Computed values

With DFT (r2SCAN), we obtain for Hf2SnGeO8 in Cmmm (+1.5% biaxial strain in the (010) plane) a harmonic average of the effective mass of holes over crystal directions of 1.755 m0. Calculations on ZrTi3O8 in Cm (+3% shear strain between [001] and [010]) with DFT (PBE) (remark: doubtful: the cells may differ in a second way, such as a distortion that only some of them made, so their differences needn't come from the stated change) yield a theoretical band gap of 2.33 eV. With CHGNet 0.3.0 (machine-learned potential), we obtain for Li₄FeCo₃O₈ in R-3m, no. 166 a volume of 8.5 Å3/atom. Calculations on SnGe₃S₂Se₂ in Pm, no. 6 (+0.8% biaxial strain in the (001) plane) with rVV10 yield a theoretical smallest direct gap of 1.058 eV. Calculations on BaAuAs in P6₃/mmc, no. 194 with PET-OMAD-S (machine-learned potential) yield a volume of 26.7 Å3/atom. Calculations on ZrSi5C5Sn in Cm with DFT (PBEsol) yield a mass per unit volume of 4.454 g/cm³, a ⟨dNN⟩ of 1.937 angstrom, an a-axis lattice constant of 15.21 angstrom, a b-axis length of 3.088 angstrom, a c of 7.463 angstrom and an interaxial angle β in the conventional cell of 119.2 degrees. With DFT (LDA), we obtain for Sc5BN6 in P3m1 (remark: doubtful) a harmonic average of the effective mass of holes over crystal directions of 2.840 m0. With SevenNet-0 (machine-learned potential), we obtain for In₂SbAs in P-4m2, no. 115 a volume of 33.0 Å3/atom. Calculations on Bi₂ZrWO₈ in C2, no. 5 with MACE-MPA-0 (machine-learned potential) yield a compression modulus of 92 GPa. Calculations on Ba₂Mn₂As₂O in P6₃/mmc, no. 194 with PET-OMat-S (machine-learned potential) (remark: not the ground state; without LO-TO splitting) yield a top zone-centre optical mode of 433 cm-1. Calculations on Hf₂Nb₃C₂N₃ in C2/m, no. 12 with PET-OMat-S (machine-learned potential) yield a Hill-averaged shear modulus GH of 136.9 GPa, a Young's modulus (Voigt–Reuss–Hill average) of 349.3 GPa, a Poisson's ratio (Voigt–Reuss–Hill average) of 0.276, a longitudinal sound velocity vl (polycrystalline) of 6.634 km s⁻¹, a polycrystalline transverse sound velocity of 3.689 km s⁻¹ and an elastic-constant Debye temperature TD of 540.5 K. With DFT (PBEsol), we obtain for Ti3C2Si in P63/mmc a formation energy from the elements of -0.92 eV per atom. With DFT (PBEsol), we obtain for RbGaO₂ in Fd-3m, no. 227 (-2% biaxial strain in the (001) plane) (remark: doubtful) a harmonic average of the effective mass of holes over crystal directions of 1.829 m0 and a direction-averaged in-plane stress σip (positive for tension) of -0.646 GPa. With SevenNet-0 (machine-learned potential), we obtain for Mg₂Cd₃Zn₃O₈ in P3m1, no. 156 (-1.2% biaxial strain in the (11-20) plane) an E(ε) − E(0) of 1.747 meV/atom and a direction-averaged in-plane stress σip (positive for tension) of -1.629 GPa. Calculations on epsilon-niobium mononitride in P6₃/mmc, no. 194 (started as P63/mmc) with DFT (LDA) yield a volume of 10.7 Å3/atom. Experimentally, NbN (Fm-3m) has a volume of 10.50 Å³/atom (diffraction). Calculations on MoReS₃Se in P3m1, no. 156 with DFT (LDA) yield a total magnetic moment per atom of 0.01 Bohr magnetons per atom.